Computed values

Calculations on KNaTl2Cl8 (space group I-4) (-1% uniaxial strain along [100]) with DFT-PBEsol yield a cell volume per atom of 28.0 Å3/atom.

Calculations on YInTi2O7 (space group Imma, No. 74) with DFT-PBEsol yield a cell volume per atom of 11.4 Å3/atom.

With MS-PBEl, we obtain for ruthenium (space group Im-3m, No. 229) a cell volume per atom of 13.9 Å3/atom. When Ru (P63/mmc) is measured, the volume is 13.55 Å³/atom (diffraction).

With DFT-PBEsol, we obtain for ordered BeS0.5Se0.5 (space group I-42d, No. 122) a cell volume per atom of 15.4 Å3/atom.

Calculations on K2PdHg2Cl8 (space group C2/m, No. 12) (-1.5% biaxial strain parallel to (100)) with DFT (LDA) (remark: doubtful: it relaxed to a cell whose proportions differ from the given one's by over 8%) yield a cell volume per atom of 22.0 Å3/atom.

With DFT-r2SCAN, we obtain for nickel monoaluminide (space group P213, No. 198) a cell volume per atom of 12.0 Å3/atom. In experiments on NiAl (Pm-3m), the volume is 11.96 Å³/atom (diffraction).

Calculations on AuAg6 (space group R-3m, No. 166) (external pressure of 2.5 GPa) with DFT-r2SCAN yield a cell volume per atom of 17.1 Å3/atom.

Calculations on cadmium germanium phosphide chalcopyrite (+1.5% biaxial strain parallel to (001)) with DFT-HSE06 yield a cell volume per atom of 22.8 Å3/atom. In the lab, unstrained CdGeP2 (I-42d) shows a volume of 22.15 Å³/atom (diffraction).

Calculations on C4H20B4Br2N2O6 (space group P-1, No. 2) (external pressure of 3 GPa) with r2SCAN+D3(BJ)-ATM+SOC yield a cell volume per atom of 8.3 Å3/atom.

Calculations on MgAg5 (space group C2/m, No. 12) with HISS+SOC yield a cell volume per atom of 17.8 Å3/atom.

With MACE-MPA-0 (machine-learned potential), we obtain for ErCr2Ga2 (space group I4/mmm, No. 139) a cell volume per atom of 17.6 Å3/atom.

With DFT-r2SCAN, we obtain for KBiN2 (space group Fd-3m, No. 227) a cell volume per atom of 26.7 Å3/atom.

Calculations on VAu2 (space group P6/mmm, No. 191) with DFT-r2SCAN (remark: not the ground state; doubtful) yield a cell volume per atom of 16.2 Å3/atom. Experimentally, VAu2 (Cmcm) has a volume of 15.93 Å³/atom (diffraction).

With DFT-r2SCAN, we obtain for Ca2Pt2In (space group C2/c, No. 15) (+0.5% biaxial strain parallel to (100)) a cell volume per atom of 22.7 Å3/atom.

With GFN1-xTB (tight binding), we obtain for ordered Ga0.5Al0.5P0.625As0.375 (space group Pmm2, No. 25) (external pressure of 8 GPa) a cell volume per atom of 20.1 Å3/atom.

Calculations on ordered BiSbS0.5Te2.5 (space group P2/m, No. 10) (+0.5% biaxial strain parallel to (001)) with r2SCAN+D3(BJ) yield a cell volume per atom of 32.7 Å3/atom.

Calculations on C6H3Cl3 (space group C2/c, No. 15) with r2SCAN+D3(BJ) yield a cell volume per atom of 14.5 Å3/atom.

With PET-OMat-S (machine-learned potential), we obtain for TiSn3S6Se2 (space group C2, No. 5) (+0.8% biaxial strain parallel to (100)) a cell volume per atom of 24.5 Å3/atom.

With r2SCAN+SOC, we obtain for Sc5Ag4Tl (space group P4/mmm, No. 123) a cell volume per atom of 20.5 Å3/atom.

With DFT-r2SCAN, we obtain for Cu3In2Bi (space group Amm2) a cell volume per atom of 19.7 Å3/atom.

With MACE-MPA-0 (machine-learned potential), we obtain for V2Si (space group I4/mcm, No. 140) a cell volume per atom of 13.1 Å3/atom.

Calculations on RuNi3Cu4 (space group Cmm2, No. 35) with DFT-PBEsol yield a cell volume per atom of 11.3 Å3/atom.

Calculations on Ti4PdCu (space group Cmmm, No. 65) with PET-OMat-S (machine-learned potential) yield a cell volume per atom of 15.8 Å3/atom.

Calculations on Pb4CdS4Te (space group I4/m, No. 87) with MACE-MPA-0 (machine-learned potential) yield a cell volume per atom of 27.9 Å3/atom.